DFT results

compound; space group; method; bulk elastic modulus [GPa]; experimental value
LaPN2; No. 15; r2SCAN meta-GGA; 84; -
LaScHfPt2; No. 119; r2SCAN meta-GGA; 113; -
WSb3(PO4)6; R3; r2SCAN+U; 58; -
Ba3BiFe2O9; No. 164; r2SCAN+U; 143; -
YVS3; No. 62; r2SCAN meta-GGA; 90; -
Ca2CuAl4Ge2; No. 139; r2SCAN meta-GGA; 68; -
La2Ni3RuGe4; No. 115; r2SCAN meta-GGA; 127; -
SrCa3Ge2; Pmc21; r2SCAN meta-GGA; 37; -
CaRu(PO4)2; C2/m; r2SCAN meta-GGA; 84; -
CsTi3Si2O(PO4)6; No. 15; r2SCAN+U; 53; -
Fe4AgAl5; No. 123; r2SCAN meta-GGA; 117; -
B1 caesium hydride; -; r2SCAN+rVV10; 10; bulk modulus = 7.6 GPa (X-ray diffraction)